Task: estimate the r2SCAN result for NaOsO3 (space group R-3c).
Answer: largest atomic magnetic moment 1.02 Bohr magnetons, J$_{s}$ 0.00 T and E(lowest non-FM order) − E(FM) -213.3 meV per magnetic atom
When NaOsO3 (perovskite, Pnma) is measured, the ordered moment is 1 μB (for Os).

Task: estimate the r2SCAN result for U$_{5}$CS$_{3}$ (space group P6$_{3}$/mcm).
Answer: magnetic moment per atom 0.3 μB/atom

Q: What does r2SCAN give for LaPd$_{3}$O (space group P4/nmm)?
A: The volumetric mass density is 8.82 g/cc, the cohesive energy per atom is 5.16 eV per atom and the density of states at the Fermi energy is 0.791 per eV per atom.

Q: What does r2SCAN give for La$_{2}$HgCd$_{2}$As$_{4}$ (space group P3m1)?
A: The calculated bandgap energy is 0.0 eV.

Task: estimate the r2SCAN+rVV10 result for vanadium diiodide (VI$_{2}$) (space group P2/m).
Answer: calculated bandgap energy 1.6 eV

Task: estimate the rev-vdW-DF2 result for CaBi2Te2S2 (space group Pnma).
Answer: calculated bandgap energy 0.8 eV

Q: What does PBE give for Rb2CuMnO4 (space group I-4)?
A: The calculated bandgap energy is 0.6 eV.

Task: estimate the r2SCAN result for rubidium scandium double tungstate (RbScW$_{2}$O$_{8}$) (space group P-3m1).
Answer: volumetric mass density 4.68 g/cc, signed distance to the hull of all other phases (positive above) 6 meV/atom and cohesive energy per atom 6.31 eV per atom